Computed values

Task: estimate the DFT-HSE06 result for Mg2CaEuBa2 (I4/mmm, No. 139) (remark: not the ground state).
Answer: magnetic moment per atom 1.25 Bohr magnetons per atom

Q: What does r2SCAN0 give for Zr2FeLiO6 (R3, No. 146)?
A: The magnetic moment per atom is 0.50 Bohr magnetons per atom.

Task: estimate the DFT-r2SCAN result for Ir7Mn (Fm-3m, No. 225) (remark: not the ground state).
Answer: magnetic moment per atom 0.41 Bohr magnetons per atom

Q: What does DFT-PBEsol give for Nb2Fe (P-3m1) (on the lattice of Nb2Ru)?
A: The magnetic moment per atom is 0.23 Bohr magnetons per atom.

Task: estimate the WC result for Co5Nb (F-43m, No. 216) (at 6 GPa).
Answer: magnetic moment per atom 0.90 Bohr magnetons per atom

Task: estimate the MS0 result for Ti2Pr2O5S2 (I4/mmm, No. 139).
Answer: magnetic moment per atom 0.36 Bohr magnetons per atom

Q: What does DFT-PBEsol give for AlFeCr2 (Pmmm, No. 47) (-2.4% biaxial strain in the (001) plane)?
A: The magnetic moment per atom is 0.00 Bohr magnetons per atom.

Task: estimate the AM05 result for η-Mn3N2 (I4/mmm, No. 139).
Answer: magnetic moment per atom 0.00 Bohr magnetons per atom

Task: estimate the DFT-HSE06 result for FeVSb (P63/mmc, No. 194) (remark: doubtful).
Answer: magnetic moment per atom 1.34 Bohr magnetons per atom

Task: estimate the r2SCAN+D3(BJ) result for Mg2Ti3 (R-3m, No. 166) (-1.6% biaxial strain in the (0001) plane).
Answer: magnetic moment per atom 0.42 Bohr magnetons per atom

Task: estimate the PBEsol+U result for TmBi2O4Br (P4/mmm) (remark: doubtful: the run may have ended in a false, metastable or unconverged electronic or spin state).
Answer: magnetic moment per atom 0.25 Bohr magnetons per atom

Q: What does DFT-r2SCAN give for ordered MgMnSi0.75Ge0.25 (I4mm, No. 107) (+1% uniaxial strain along [110]) (remark: not the ground state; doubtful: the cells may be in different spin or electronic states, so their differences needn't come from the stated change)?
A: The magnetic moment per atom is 1.04 Bohr magnetons per atom.

Q: What does DFT (LDA) give for NiCoB (Fmmm, No. 69)?
A: The magnetic moment per atom is 0.13 Bohr magnetons per atom.

Q: What does rev-vdW-DF2+U give for Mg2CuAs2O8 (P-1, No. 2)?
A: The magnetic moment per atom is 0.08 Bohr magnetons per atom.

Task: estimate the DFT (LDA) result for Pd5Co (P-62m, No. 189) (+2.25% biaxial strain in the (10-10) plane).
Answer: magnetic moment per atom 0.64 Bohr magnetons per atom

Q: What does optB86b-vdW give for Al3Co4Ge (P4/mmm, No. 123) (-3% biaxial strain in the (001) plane, other dimensions held)?
A: The magnetic moment per atom is 0.13 Bohr magnetons per atom.

Q: What does LDA+U give for SnCoCl4F2 (P-1, No. 2)?
A: The magnetic moment per atom is 0.38 Bohr magnetons per atom.

Q: What does DFT (LDA) give for MnN (P-62m, No. 189)?
A: The magnetic moment per atom is 0.14 Bohr magnetons per atom.

Q: What does HSE06+D3(BJ) give for Cu2Si2S3O3 (Pmm2, No. 25)?
A: The magnetic moment per atom is 0.20 Bohr magnetons per atom.

Task: estimate the HISS result for D019 Co3Mo.
Answer: magnetic moment per atom 1.83 Bohr magnetons per atom

Q: What does DFT-r2SCAN give for LiMgPdSn-type GaCoFeCr (remark: doubtful: the cells may be in different spin or electronic states, so their differences needn't come from the stated change)?
A: The magnetic moment per atom is 0.97 Bohr magnetons per atom.
In the lab, it shows a saturation moment per atom of 0.5175 μB (cubic quaternary Heusler, LiMgPdSn type, 8 K, magnetisation isotherm).

Task: estimate the r2SCAN+rVV10 result for MnS2 (R-3m, No. 166) (+1.2% biaxial strain in the (0001) plane).
Answer: magnetic moment per atom 1.00 Bohr magnetons per atom

Q: What does DFT-PBEsol give for NbCoMo4 (Cmmm) (on the lattice of NbWMo4)?
A: The magnetic moment per atom is 0.32 Bohr magnetons per atom.

Q: What does DFT-r2SCAN give for rhombohedral FeBiO3 (R3c, No. 161) (-3% biaxial strain in the (0001) plane, other dimensions held)?
A: The magnetic moment per atom is 0.00 Bohr magnetons per atom.
Experiment gives FeBiO3 (perovskite) a saturation moment per atom of 0.01 μB (in a saturating field, 5 K, weak ferromagnetism of canted antiferromagnet, epitaxial film, SQUID magnetometry).

Task: estimate the DFT-PBEsol result for Co3MnBa2Sb4 (C222, No. 21).
Answer: magnetic moment per atom 0.55 Bohr magnetons per atom

Q: What does EV93 give for HfV2S3Se3 (P3m1) (on the lattice of HfSn2S3Se3)?
A: The magnetic moment per atom is 0.24 Bohr magnetons per atom.

Task: estimate the optB88-vdW result for CaPtMnSi2 (I-4m2).
Answer: magnetic moment per atom 0.25 Bohr magnetons per atom

Q: What does LDA (VWN) give for Co2YP2 (I4/mmm, No. 139) (-2.4% biaxial strain in the (100) plane)?
A: The magnetic moment per atom is 0.23 Bohr magnetons per atom.

Task: estimate the vdW-DF-cx result for Fe2MnGe3 (Cmmm, No. 65).
Answer: magnetic moment per atom 0.80 Bohr magnetons per atom

Task: estimate the DFT-r2SCAN result for tetragonal RuSrO3 (I4/mcm, No. 140) (-0.5% biaxial strain in the (110) plane).
Answer: magnetic moment per atom 0.40 Bohr magnetons per atom
Measurements on unstrained RuSrO3 (orthorhombic perovskite, Pnma) find a saturation moment per atom of 0.32 μB (single crystal, magnetization).

Task: estimate the PBEsol+SOC result for Sr8Co3Ru (Pm-3m) (remark: doubtful).
Answer: magnetic moment per atom 0.18 Bohr magnetons per atom

Task: estimate the N12 result for Ni2Rh3CoAl2 (Fmmm, No. 69).
Answer: magnetic moment per atom 0.28 Bohr magnetons per atom